DFT results

With PET-MAD-S 1.6 (machine-learned potential), we obtain for Se_Te (next to 3 Mo) in hexagonal ordered W₀.₅Mo₀.₅Te₂ [P6̄m2] (1 in 16) (remark: doubtful: it includes the strain energy of another functional's geometry) a substitution energy of -0.57 eV.

With MACE-MPA-0 (machine-learned potential), we obtain for rhombohedral Cu₂AgNi [R3m] an E_f of 0.13 eV atom⁻¹.

Calculations on Ga_Ge in stannite copper cadmium germanium selenide (1 in 4) with r2SCAN meta-GGA yield a lattice parameter along the a axis of 5.751 Å, a c-axis length of 11.16 Å, a ⟨d⟩ from the doped site to its 4 NNs of 2.416 Å and a volume change per atom of -0.082 %.

Calculations on monoclinic Sr₂SiF₈ [C2/m] with GGA-PBEsol yield an electron effective mass m* of 0.56 m0.

With GGA-PBEsol, we obtain for a neutral O vacancy (site 3 of 5) in Bi3NbO7 [C2221] (44-atom cell, from the pure elements) a defect formation energy of 3.33 eV.

Calculations on CaRuCoAs2 [I-4m2] with MACE-MPA-0 (machine-learned potential) yield an elastic constant C44 of 16.65 GPa, a VRH Poisson's ratio of 0.307, a polycrystalline longitudinal sound velocity of 3.987 km/s, a polycrystalline transverse sound velocity of 2.102 km/s and a Debye temperature from elastic constants of 268.6 K.

With HISS, we obtain for Nb_Hf (4-fold site) in monoclinic ZrHfS₃Te [P2/m] (1 in 4) a computed energy gap between occupied and unoccupied states of 0.000 eV.

With GGA-PBEsol, we obtain for Sr2Zn3 [Cmce] a computed E_gap of 0.00 eV.

Calculations on the tetragonal ZnLaAs₂(100) surface [P4/nmm] (4.1 Å film) with rev-vdW-DF2 (remark: doubtful: it includes the strain energy of another functional's geometry) yield a surface energy per unit area of 0.84 J m-2.

Calculations on the rhombohedral CoMgO₃(0001) surface [R3̄] (9.0 Å film) with HSE03 yield a computed E_gap of 2.08 eV.

With GGA-PBEsol, we obtain for N_O (site 3 of 3) in triclinic Ru₂BaO₈ [P1̄] (1 in 24) (remark: doubtful: it relaxed to a cell whose proportions differ from the given one's by over 8%) an electronic DOS in a window of about ±0.4 eV centered on the Fermi energy of 0.547 states/eV per atom, a spin polarization near the Fermi level of 38.31 %, a total magnetization of the cell of 4.96 Bohr magnetons and a maximum local spin moment of 0.416 Bohr magnetons.

Calculations on orthorhombic ordered Ta₇Si₀.₅Ge₀.₅ [Cmmm] with AM05 (remark: doubtful: it includes the strain energy of another functional's geometry) yield a ΔH_mix relative to Ta₇Ge (I4/mmm) and Ta₇Si (I4/mmm) of 0.257 meV per atom.

With HSE03, we obtain for tetragonal WTa₂C₃ [I4/mmm] a computed E_gap of 0.00 eV.

With r2SCAN meta-GGA, we obtain for S_Se (site 2 of 8) in triclinic V₉Se₈ [P1] (1 in 16) a substitution energy of -0.70 eV.

Calculations on Se_O in monoclinic AgRbO₂ [C2/c] (1 in 16) with BEEF-vdW yield a computed largest eigenvalue gap in the neighborhood of the Fermi level of 1.200 eV and a computed energy gap between occupied and unoccupied states of 1.200 eV.

Calculations on tetragonal RhZnYGe₂ [I4̄m2] with HSE12s yield a computed E_gap of 0.00 eV.

With HSE06 hybrid DFT, we obtain for a neutral Ni-on-Ge antisite in Ni3Ge [P63/mmc] (24-atom cell, Ni-rich) (remark: doubtful: it includes the strain energy of another functional's geometry) a defect formation energy of -0.82 eV.

Calculations on Ge_Sn in tetragonal Sn₂GaAg [P4/mmm] (5% Ge) with GGA-PBEsol (remark: doubtful) yield an electronic DOS in a window of about ±0.4 eV centered on the Fermi energy of 0.358 states/eV per atom.

Experiment gives Zr5Sb3 (P63/mcm) a = 8.405, c = 5.764 Å (hexagonal Mn5Si3-type, powder XRD Rietveld refinement). With r2SCAN meta-GGA, we obtain for Zr5Sb3 [P63/mcm] a lattice parameter along the a axis of 8.486 Å and a c-axis length of 5.790 Å.

Calculations on Hg_Zn in orthorhombic Zn₂CdMgO₄ [Pmm2] (1 in 8) with PET-OMAD-S (machine-learned potential) yield a substitution energy of 2.51 eV.

With BEEF-vdW, we obtain for monoclinic Au₅Ni₃Co₂Fe₂ [Cm] an electronic DOS in a window of about ±0.4 eV centered on the Fermi energy of 0.897 states/eV per atom, a spin polarization near the Fermi level of -64.26 % and a maximum local spin moment of 2.895 Bohr magnetons.

With SCAN+rVV10, we obtain for monoclinic Ag₆P₂TeS₇ [Pm] (remark: doubtful: it includes the strain energy of another functional's geometry) an E_f of -0.23 eV atom⁻¹.

With PBEsol+D3(BJ), we obtain for Zn_Cu in orthorhombic SnCu₂MgSe₄ [Pmn2₁] (1 in 8) (remark: doubtful: it includes the strain energy of another functional's geometry) a substitution energy of -0.38 eV.

With GGA-PBEsol, we obtain for the hexagonal Cu₂CaSi(101̄0) surface [P6₃/mmc] (10.5 Å film) (remark: doubtful) an electronic DOS in a window of about ±0.2 eV centered on the Fermi energy of 0.472 states/eV per atom.

With ωB97X, we obtain for Ge_I in orthorhombic potassium difluoroiodate [Pca2₁] (1 in 4) a computed energy gap between occupied and unoccupied states of 6.681 eV, a total magnetization of the cell of 1 Bohr magnetons and a maximum local spin moment of 0.335 Bohr magnetons.

With DSH, we obtain for V_In⁰ (site 1 of 2) in trigonal Ga₂In₂S₃Te [P3m1] (32-atom cell) (remark: doubtful) a total magnetization of the cell of 1 Bohr magnetons.

With r2SCAN meta-GGA, we obtain for cubic ZnCu₅O₈ [F4̄3m] an electronic DOS in a window of about ±0.4 eV centered on the Fermi energy of 0.349 states/eV per atom, a spin polarization near the Fermi level of 56.53 % and a maximum local spin moment of 0.949 Bohr magnetons.

Calculations on V_W⁰ (site 2 of 2) in trigonal WTiN₂ [P3m1] (32-atom cell, from the pure elements) with PET-OMAD-S (machine-learned potential) yield a defect formation energy of 1.18 eV.

With DFT-LDA, we obtain for the CsCl-type TlLa(110) surface [Pm3̄m] (5.5 Å film) a computed E_gap of 0.00 eV.

With r2SCAN meta-GGA, we obtain for monoclinic CoBaS₂O₈ [C2/m] a maximum local spin moment of 2.738 Bohr magnetons and a median of the optical transition energies of 12.39 eV.

With GGA-PBEsol, we obtain for rhombohedral YSbO₃ [R3m] an E_f of -2.50 eV atom⁻¹.

With PET-OMAD-S (machine-learned potential), we obtain for V_B⁰ in tetragonal PtRh₂LaB [P4/mmm] (30-atom cell, from the pure elements) a defect formation energy of 0.47 eV.